Calculated properties

With r2SCAN, we obtain for AgCu2O4 (P-1) a formation energy from the elements of -0.4 eV per atom.

Calculations on Fr2SnBi2 (Ibam, No. 72) with r²SCAN+rVV10 yield a shortest Sn–Bi bond length of 2.93 Å and a shortest Fr–Sn bond length of 4.02 Å.

Calculations on Co2NbGa (P6_3/mmc, No. 194) with r2SCAN yield a density of states at the Fermi level of 0.27 per eV per atom.

With r²SCAN+rVV10, we obtain for Y6As2TeSe3 (C2/m, No. 12) (remark: metallic, and in good metals electrons carry most of the heat) a B/G ratio of 1.66, a vl of 4.95 km/s, a transverse sound velocity of 2.86 km/s, an average sound velocity of 3.17 km/s, a T_Debye of 324 K and a minimum phonon thermal conductivity of 0.70 W/(m K).

Calculations on La3RhGe2 (Pnma, No. 62) with r2SCAN yield an EFG tensor eigenvalue Vzz for Rh of 22.2 ×10²¹ V/m² and an EFG asymmetry (Rh) of 0.21.

With r2SCAN, we obtain for Pd2Ag (I4/mmm, No. 139) an unscreened Drude plasma frequency ħω_p of 5.86 eV, a smallest eigenvalue of the unscreened plasma frequency tensor of 5.29 eV, a lowest volume plasmon energy Ep of 7.09 eV, a localised surface plasmon Q factor (−ε1/ε2) for 633 nm light of 0.59, a total solar absorptance of an opaque surface of 32 % and a VLT (10 nm film) of 28 %.

Calculations on C12H8F3N3O (P-1, No. 2) with r²SCAN+rVV10 shifted to the HSE06 gap yield a refractive index in the long-wavelength limit of 1.79, an optical dielectric constant of 3.21, an index of refraction n for 589 nm light of 1.86, a long-wavelength birefringence of 0.485, a birefringence at a wavelength of 589 nm of 0.577 and a constringence of 14.

With r2SCAN, we obtain for PaTeClO6 (Imma, No. 74) an electron DOS mass mde of 1.6 m_0, a Nc at 300 K of 4.9e+19 cm^-3, a gap to the next-higher conduction band of 0.52 eV, a hole effective mass of 4.7 m_0, a density of states effective mass of holes of 8.2 m_0 and a valence-band effective DOS at 300 K of 5.9e+20 cm^-3.

With r2SCAN, we obtain for PdCu3Al4 (P4/mmm, No. 123) an EFG tensor eigenvalue Vzz for Pd of 1.36 ×10²¹ V/m², an EFG asymmetry (Pd) of 0.00, a Pd NQCC (absolute value) of 21.8 MHz and a highest pure quadrupole resonance frequency of palladium of 6.53 MHz.

With r²SCAN+U shifted to the HSE06 gap, we obtain for MnO(OH) (Pnma) a direct absorption onset at α = 1 μm⁻¹ of 3.25 eV, a computed absorption onset energy minus bandgap of 0.08 eV, a direct absorption onset at α = 10 μm⁻¹ of 3.42 eV, a linear absorption coefficient (direct transitions, 589 nm) of 0.00 per μm and a photovoltaic efficiency limit of a 0.5 μm film from direct optical transitions of 2.5 %.

Calculations on VOCl (Pmmn) with r²SCAN+U+rVV10 yield a B/G ratio of 1.52, a vl of 4.92 km/s, a transverse sound velocity of 2.91 km/s, an average sound velocity of 3.22 km/s, a T_Debye of 378 K and a minimum phonon thermal conductivity of 0.93 W/(m K).

With r2SCAN, we obtain for NaMnSb (P4/nmm, No. 129) a shortest Mn–Sb bond length of 2.77 Å and a shortest Na–Sb bond length of 3.23 Å.

With r²SCAN shifted to the HSE06 gap, we obtain for Rb2SiF6 (P6_3mc, No. 186) a direct absorption onset at α = 1 μm⁻¹ of 10.26 eV, a computed absorption onset energy minus bandgap of 0.62 eV, a direct absorption onset at α = 10 μm⁻¹ of 10.78 eV, a linear absorption coefficient (direct transitions, 589 nm) of 0.00 per μm and a photovoltaic efficiency limit of a 0.5 μm film from direct optical transitions of 0.0 %.

With r2SCAN, we obtain for Ni8Ga (I4/mmm, No. 139) a saturation magnetization of 0.50 T and a DOS spin polarization at EF of -61 %.

Calculations on TiPt5Zn2 (I4/mmm) with r2SCAN yield an ε1 at 633 nm of 1.2 and an optical dielectric constant (imaginary part, 633 nm) of 42.

Calculations on ScAg2Al (P6_3/mmc, No. 194) with r2SCAN yield an imaginary part of the dielectric constant due to interband transitions at 0.5 eV of 58, an imaginary part of the dielectric constant due to interband transitions at 0.75 eV of 35, an imaginary part of the dielectric constant due to interband transitions at 1 eV of 22, an imaginary part of the dielectric constant due to interband transitions at 1.25 eV of 17, an imaginary part of the dielectric constant due to interband transitions at 1.5 eV of 12 and an imaginary part of the dielectric constant due to interband transitions at 2 eV of 19.

Calculations on CaY4Pd15 (P4/mmm, No. 123) with r2SCAN yield a worst-axis ρ0λ of 20.4 ×10⁻¹⁶ Ω m².

With HSE06, we obtain for MgMoO4 (C2/c, No. 15) a computed bandgap of 4.4 eV. Experimentally, MgMoO4 (C2/m) has an optical gap of 4.97 eV (the energy at which the edge's Urbach tails converge, from 100 to 500 K, by optical absorption, on a single crystal).

Calculations on Y5Fe2Zn (I4/mcm) with r2SCAN yield a computed bandgap of 0.0 eV.

With r²SCAN+rVV10, we obtain for Tl4Pu3ZrS8 (R-3m, No. 166) an electronic density of states N(EF) with SO coupling of 0.46 per eV per atom.

With r²SCAN+rVV10, we obtain for Sr11Bi10 (I4/mmm, No. 139) a shortest Sr–Bi bond length of 3.17 Å and a shortest Bi–Bi bond length of 3.18 Å.

Calculations on Rh2PtSb (P4/mmm, No. 123) with r2SCAN yield a shortest Rh–Pt bond length of 2.79 Å and a shortest Rh–Sb bond length of 2.79 Å.

With r2SCAN, we obtain for Ta2PtAl (Immm) a C11 of 249 GPa, a C12 of 186 GPa, a C13 of 169 GPa, a C22 of 306 GPa, a C23 of 116 GPa and a C33 of 340 GPa.

Calculations on BaFe2C2 (I4/mmm, No. 139) with r2SCAN yield a total magnetic moment per atom of 0.0 Bohr magnetons per atom.

Calculations on SrPt5Ga2 (Immm, No. 71) with r2SCAN yield an EFG tensor eigenvalue Vzz for Sr of 2.84 ×10²¹ V/m², an EFG asymmetry (Sr) of 0.32, a Sr NQCC (absolute value) of 20.9 MHz, a highest pure quadrupole resonance frequency of strontium of 3.46 MHz, an EFG tensor eigenvalue Vzz for Ga of 6.31 ×10²¹ V/m² and an EFG asymmetry (Ga) of 0.98.

With r²SCAN+rVV10, we obtain for Ag4PbCl6 (Cm, No. 8) a mean net atomic charge of Ag from Bader analysis of 0.60 e, a mean net atomic charge of Pb from Bader analysis of 1.35 e and a mean net atomic charge of Cl from Bader analysis of -0.62 e.

Calculations on Ca4La2Sb3O2 (I4/mmm, No. 139) with r²SCAN+rVV10 yield a shortest La–O bond length of 2.36 Å, a shortest Ca–O bond length of 2.40 Å, a shortest Ca–Sb bond length of 3.15 Å and a shortest La–Sb bond length of 3.36 Å.

With r2SCAN, we obtain for Y4Rh9Si5 (R-3m) a shear modulus G of 86.4 GPa, an elastic modulus of 223 GPa, a Poisson ratio (ν) of 0.29, a density of 8.06 g cm⁻³, a bulk modulus of elasticity of 175 GPa and a universal anisotropy factor AU of 0.21.

Calculations on CaNi2(PO4)2 (C2/c, No. 15) with r²SCAN+U yield a total magnetic moment per atom of 0.0 Bohr magnetons per atom.

Calculations on Tl2InSbCl6 (R3) with r²SCAN+rVV10 yield a mean atomic volume of 30 Å³/atom.

With r2SCAN, we obtain for Ca2La2Co (P4/mmm, No. 123) (remark: metallic, and in good metals electrons carry most of the heat) a B/G ratio of 1.76, a vl of 3.60 km/s, a transverse sound velocity of 2.05 km/s, an average sound velocity of 2.28 km/s, a T_Debye of 209 K and a minimum phonon thermal conductivity of 0.41 W/(m K).

Calculations on CsAg3S2 (C2/m, No. 12) with HSE06 yield a computed bandgap of 1.3 eV.